barium monogermanide (BaGe) in Cmcm, constrained to the BaPb lattice by PBE => DOS within ~0.2 eV of EF 0.331 states/eV per atom, mean Fermi velocity ⟨vF⟩ 4.350 10⁵ m/s
Sr2AuGaO4 in P4/mmm by PBE => ΔEf -1.70 eV atom⁻¹
TaAg3 in Pm-3m by LDA => DOS within ~0.2 eV of EF 1.761 states/eV per atom, mean Fermi velocity ⟨vF⟩ 2.210 10⁵ m/s
Li2PbGeS4 in I-4, (001) biaxial strain, ε = -3% by PBE+D3 => V/N 23.3 Å3/atom
NaCl-type strontium telluride, (001) biaxial strain, ε = -0.8% by LDA (remark: doubtful) => electron band mass 0.32 m_0
YPt2InP in P4/nmm, pressure: 15 GPa by PBE => calculated energy gap 0.00 eV
Mn in Im-3m, at 6 GPa by PBE => V/N 10.8 Å3/atom [experimental value: Mn (I-43m) at ambient pressure: volume = 12.21 Å³/atom (298 K, diffraction)]
lead selenide (PbSe) in Cmcm, pressure: 2 GPa by rev-vdW-DF2 => unit-cell edge length a 4.216 Å, b-axis length 11.69 Å, c 4.437 Å, crystallographic density Dx 8.694 g cm⁻³, mean nearest-neighbour distance 2.834 Å, minimum distance from Se to its nearest neighbors 2.834 Å [experimental value: PbSe (Fm-3m) at ambient pressure: density = 8.3 g/cm³]